rock-salt VC (Fm-3m) was studied in rSCAN, where its cell volume per atom equals 9 Å^3/atom. Measurements on it find a volume of 9.14 Å³/atom (diffraction).
monoclinic CaCdBr₄ (#10) (-3% strain applied along the [001] axis) was studied in PBE+D3(BJ), where its static k value equals 7.
L11 PtCu was studied in DFT (PBE), where its Fermi-surface average of v_F equals 7.351 10⁵ m/s.
Within DFT (PBE), a nanosheet of GeSb₂Se₄ (remark: doubtful) is found to have an E_vac − E_CBM of 5.6 eV.